Calculated properties

Measurements on MnO (Fm-3m) at ambient pressure find a volume of 10.99 Å³/atom (diffraction). At the PBEsol level, MnO (Cm) (at 6 GPa) shows a volume per atom of 11.4 Å^3/atom.

According to HSEsol, Y4FeZn3 (P4/mmm, No. 123) (remark: doubtful: the cell isn't fully relaxed) has an electronic DOS in a window of about ±0.2 eV centered on the Fermi energy of 0.605 states/eV per atom, a spin polarization ratio near the Fermi energy of -7.82 % and a largest atomic spin magnetic moment of 2.811 μ_B.

According to PBEsol, BaAl2ZrO6 (P21/c) (-2.4% biaxial strain in the (001) plane) has a volume per atom of 13.3 Å^3/atom.

At the PBEsol level, AgAu3Al4O8 (R-3m, No. 166) (remark: doubtful) shows an ε(0) of 12.4.

At the r²SCAN-L level, MgLi2PbS4 (I-42m, No. 121) shows a volume per atom of 22.3 Å^3/atom.

At the r2SCAN level, CaZn3In (I4mm, No. 107) (-2% equibiaxial strain in (100)) shows a volume per atom of 20.3 Å^3/atom.

According to r²SCAN+D3(BJ), C13H12N2O2 (P-1) (+2.4% biaxial strain in the (001) plane) has a reciprocal of the direction-averaged inverse hole effective mass of 4.546 m_e, a total energy per atom referenced to zero strain of 0.340 meV per atom and a ⟨σ_∥⟩ (tension positive) of 0.362 GPa.

At the GW (G0W0@PBE) level, HgAlInS2Te2 (C2, No. 5) shows a calculated band gap of 1.54 eV.